Calculated properties

| Crystal | Space group | Case | Functional | Remark | Formation energy per atom [eV atom⁻¹] | measured |
|---|---|---|---|---|---|---|
| tetragonal Pd₂CaGe₂ | I4/mmm, No. 139 | - | SCAN | doubtful: it includes the strain energy of another functional's geometry | -0.8 | - |
| orthorhombic PtCo₂Fe | Pmmm, No. 47 | - | DFT (r2SCAN) | doubtful: it includes the strain energy of another functional's geometry | -0.1 | - |
| orthorhombic Mo₃WTe₈ | Imm2, No. 44 | - | DFT (r2SCAN) | doubtful: it includes the strain energy of another functional's geometry | -0.2 | - |
| Mg7Zr | Fm-3m | - | DFT (PBE) | - | 0.0 | - |
| trigonal ZnHgS₂ | P3m1, No. 156 | - | PET-OMAD-S+D3(BJ) (machine-learned potential) | - | -0.5 | - |
| tetragonal ZnCd₆S₇ | I4̄m2, No. 119 | - | DFT (PBE) | doubtful: it includes the strain energy of another functional's geometry | -0.7 | - |
| MgReS4 | P2/m | - | PET-OMat-S (machine-learned potential) | - | -0.5 | - |
| monoclinic MnGeSb₂TeSe₄ | Cm, No. 8 | - | DFT (PBE) | - | -0.2 | - |
| orthorhombic Ti₃HfSi₄ | Pmmm, No. 47 | - | TPSS | doubtful: it includes the strain energy of another functional's geometry | -0.6 | - |
| orthorhombic Zn₂MgSe₃ | Imm2, No. 44 | - | DFT-LDA | - | -0.8 | - |
| hexagonal MgSiN₂ (magnesium silicon nitride) | P6̄m2, No. 187 | - | DFT (PBE) | - | -0.5 | - |
| monoclinic PdZrS₄ | P2/m, No. 10 | - | rVV10 | - | -0.9 | - |
| M'-type yttrium tantalate | - | initial space group Pc | DFT (PBEsol) | - | -3.3 | formation enthalpy -3.571 eV/atom (M' monoclinic, powder, 298 K, oxide melt solution calorimetry with literature oxide enthalpies) |
| rhombohedral CrInO₃ | R3c, No. 161 | - | DFT (PBEsol) | doubtful: it includes the strain energy of another functional's geometry | -1.8 | - |
| hexagonal GaBNP | P6̄m2, No. 187 | - | MACE-MPA-0 (machine-learned potential) | doubtful: it includes the strain energy of another functional's geometry | -0.1 | - |
| cubic CoMnIrSi | F4̄3m, No. 216 | - | MACE-MPA-0 (machine-learned potential) | - | -0.4 | - |
| trigonal TiSi₂TaC₄ | P3m1, No. 156 | - | PET-OMAD-S (machine-learned potential) | - | 0.0 | - |
| hexagonal Co₃LuB₂ | P6/mmm, No. 191 | - | MACE-MPA-0 (machine-learned potential) | - | -0.5 | - |
| K2LiScCl6 | Fm-3m | - | DFT (PBE) | - | -2.1 | - |
| orthorhombic CoPrB₄ | Pbam, No. 55 | - | DFT (PBE) | - | -0.4 | - |
| tetragonal Pb₂RbCsCl₆ | P4/mmm, No. 123 | - | DFT (PBEsol) | - | -1.5 | - |
| monoclinic ZrHfN₂ | C2/m, No. 12 | - | DFT (PBE) | - | -1.8 | - |
| orthorhombic Pb₄SiGe₅ | Imm2, No. 44 | - | DFT-LDA | doubtful: it includes the strain energy of another functional's geometry | 0.3 | - |
| cubic AlMoTaTi | F4̄3m, No. 216 | - | PET-OMat-S (machine-learned potential) | - | -0.2 | - |
| hexagonal ReWS₂Se₂ | P6̄m2, No. 187 | - | DFT-LDA | doubtful: it includes the strain energy of another functional's geometry | -0.6 | - |
| niccolite (nickel arsenide) | - | - | DFT-LDA | doubtful: it includes the strain energy of another functional's geometry | -0.3 | formation enthalpy -72 kJ/mol, or -0.373 eV/atom (hexagonal, 298 K) |
| tetragonal Sn₂CaBaO₆ | P4/mmm, No. 123 | - | DFT-LDA | - | -2.5 | - |
| trigonal HgCd₄Te₅ | P3m1, No. 156 | - | DFT-LDA | doubtful: it includes the strain energy of another functional's geometry | -0.3 | - |
| cubic RbPbI3 | Pm-3m | - | MS2 | - | -1.1 | - |
| orthorhombic HfWO₄ | Pmn2₁, No. 31 | - | DFT (PBE) | doubtful | -2.5 | - |
| cubic TiFeLaPbO₆ | F4̄3m, No. 216 | - | DFT (r2SCAN) | - | -2.7 | - |
| Cu2AuSn | Fm-3m | - | DFT (PBE) | - | 0.0 | - |